First-principles data

formula & symmetry & method & bulk modulus [GPa] & lab value \\
\hline
rock-salt TiC & Fm-3m & PET-OMAD-S (machine-learned potential) & 277 & bulk modulus = 240 GPa \\
kappa-Fe3AlC & Pm-3m & SevenNet-l3i5 (machine-learned potential) & 200 & - \\
AlGaAs2 & P4/mmm & GFN1-xTB (tight binding) & 78 & - \\
orthorhombic CuInSe$_2$ & Pmn2$_1$ & PET-MAD-S 1.6 (machine-learned potential) & 56 & CuInSe2 (chalcopyrite, I-42d): bulk modulus = 53.6 GPa \\
orthorhombic ordered PbZr$_{0.5}$Ti$_{0.5}$O$_3$ & Amm2 & MACE-MPA-0 (machine-learned potential) & 65 & PbZr0.5Ti0.5O3 (alloy): bulk modulus = 76 GPa (ceramic, sample possibly porous) \\
rhombohedral LaYI$_6$ & R3 & LDA & 11 & - \\
monoclinic InScAlN$_3$ & Cm & PET-OMat-S+D3(BJ) (machine-learned potential) & 151 & - \\
InGaS3 & R3c & PBEsol & 87 & - \\
HfZrN2 & P4/mmm & r2SCAN & 277 & - \\
tetragonal ordered LiZn$_{0.5}$Cd$_{0.5}$P & P-4m2 & PBE & 58 & - \\
hexagonal RhCo$_2$ & P-6m2 & MACE-MPA-0 (machine-learned potential) & 220 & - \\
cubic ordered Ba$_{0.5}$Sr$_{0.5}$TiO$_3$ & Fm-3m & PET-MAD-S 1.6 (machine-learned potential) & 171 & - \\
rhombohedral Pb$_3$Cd$_2$S$_3$Te$_2$ & R3m & PET-OMAD-S (machine-learned potential) & 56 & - \\
Fe3PtPdNi & Amm2 & EAM (force field) & 158 & - \\
orthorhombic AuCuSnBi & Pmm2 & PET-OMat-S (machine-learned potential) & 71 & - \\
hexagonal ordered AgAl$_{0.75}$In$_{0.25}$ & P-6m2 & PET-OMAD-S (machine-learned potential) & 90 & - \\